Crystal	Space group	System	Functional	Remark	Result	experimental value
W3RuIr2	#123	-	PBEsol	without LO-TO splitting	highest-frequency Γ mode without LO–TO splitting 227 1/cm	-
GaB5P6	#1	Si dopant on a B site (Si_B) (site 3 of 5), substituted fraction x = 1/10	r²SCAN	-	energy of substitution 1.73 eV	-
Ti (titanium)	#166	(11-20)-oriented surface, 5.8 Å thin film	HSE12s	-	work function Φ 3.34 eV	Ti (P63/mmc): work function 4.1 eV (polycrystal, preferred literature value)
cubic magnesium dioxide	-	Na dopant on a Mg site (Na_Mg), substituted fraction x = 1/16	r²SCAN	-	theoretical width of the largest electronic gap close to EF 4.468 eV; theoretical energy of the lowest unoccupied state relative to the highest occupied state 0.000 eV	MgO2 (Pa-3): optical gap 4.41 eV (nanostructure, UV-Vis absorption)
Sc3IrGa3	#12	Al dopant on a Ga site (Al_Ga) (next to 1 Ga and 3 Ir), substituted fraction x = 1/18	PBEsol	-	energy of substitution -0.05 eV	-
SrAg2Te2	C2/c	(110) surface, 9.7 Å film	HSE06	-	average nearest-neighbour interatomic distance 2.832 Å; slab thickness between the outermost nuclei 7.895 Å; shortest interatomic distance d_min 2.620 Å	-
KMnCl3	I4/mcm	neutral K vacancy, 30-atom cell	RS-DDH	-	theoretical width of the largest electronic gap close to EF 2.946 eV; theoretical energy of the lowest unoccupied state relative to the highest occupied state 0.955 eV; total spin moment per cell 1 μB; largest local magnetic moment (spin contribution) 4.489 μB	-
KAgInCl6 (100) surface	#5	10.4 Å thin film	LDA	doubtful: it includes the strain energy of another functional's geometry	surface energy γ 0.25 J m-2	-
Sc4RhPd2Ga	#166	Cu dopant on a Pd site (Cu_Pd), substituted fraction x = 1/8	LDA	doubtful: it includes the strain energy of another functional's geometry	energy of substitution 1.20 eV	-
Mg3Cd3S2Te4	P1	Sb substituting for Te (site 3 of 4), 1 in 12	r²SCAN	doubtful	energy of substitution 2.00 eV	-
wurtzite-stannite Cu2CdSiSe4	-	Ta dopant on a Cd site (Ta_Cd), substituted fraction x = 1/4	HSE06	-	theoretical width of the largest electronic gap close to EF 0.849 eV; theoretical energy of the lowest unoccupied state relative to the highest occupied state 0.313 eV; total spin moment per cell 1 μB; largest local magnetic moment (spin contribution) 0.685 μB	-
SrCu	Pnma	neutral B interstitial, 32-atom cell	r²SCAN	-	greatest distance moved by any host atom 0.518 Å	-